DFT results

[HSE06@PBE] rock-salt silver chloride (001), 16.8 Å thick film: theoretical energy gap = 2.49 eV [measured: bulk AgCl (Fm-3m): band gap = 3.0 eV]
[DFT-LDA] cubic Ca6GeN2Si (space group Fm-3m): atomic volume = 20.6 A^3/atom
[PBE+D3(BJ)] rhombohedral SSeW (space group R3m), two-dimensional structure, 1 layer thick (remark: doubtful): conduction band minimum below the vacuum level = 3.23 eV
[PET-OMAD-S (machine-learned potential)] rhombohedral CGePbSn (space group R3m): atomic volume = 23.3 A^3/atom
[GGA-PBE] rhombohedral Hg4Se5Zn (11-20) (space group R3m), 4.3 Å thick film: theoretical lowest direct bandgap = 1.314 eV
[GGA-PBEsol] cubic LaO (lanthanum monoxide) (space group Fm-3m), (110) slab, 9.0 Å thick film: mean nearest-neighbour distance = 2.456 Å, geometric slab thickness excluding atomic radii = 7.160 Å, shortest interatomic distance d_min = 2.385 Å
[PET-OMAD-S+D3(BJ) (machine-learned potential)] monoclinic BiS3Sb3Se2Te (space group Cm): bulk modulus B_0 = 47 GPa
[GGA-PBE] InSb (indium antimonide), (110) slab, 14.1 Å thick film: surface energy σ = 0.35 J m-2
[GGA-PBE] M'-yttrium tantalate (010) (space group P2/c), 10.8 Å thick film: IP = 7.64 eV
[PBE+D4] monoclinic Al3GaInSb5 (space group Cm): heat of formation = -0.09 eV per atom
[optB86b-vdW] Ga3Ta, film with its surfaces parallel to the (100) planes, with a thickness of about 10 Å: DOS near E_F (about ±0.2 eV) = 0.435 states/eV per atom
[GGA-PBEsol] chalcopyrite copper indium sulfide (space group I-42d): atomic volume = 20.8 A^3/atom [measured: volume = 21.04 Å³/atom (diffraction)]
[MACE-MPA-0 (machine-learned potential)] trigonal AlGaP2 (space group P3m1), neutral vacant P site (Vac_P) (next to 3 Al and 1 Ga), 36-atom host supercell, chemical potentials taken from the elemental phases: defect formation enthalpy ΔH_f = 3.28 eV
[r²SCAN] trigonal AlInN2 (11-20) (space group P3m1), 5.0 Å thick film: theoretical energy gap = 0.92 eV [measured: Al0.5In0.5N (alloy, wurtzite, P63mc): optical gap = 2.56 eV (film, sputtered on sapphire, degenerate n-type 10^20-10^21 cm-3, Burstein-Moss shifted)]
[GGA-PBEsol] tetragonal AlCoCuW (space group P4mm): atomic volume = 12.5 A^3/atom
[DFT-LDA] orthorhombic CoNi2Si6 (space group Immm): atomic volume = 12.5 A^3/atom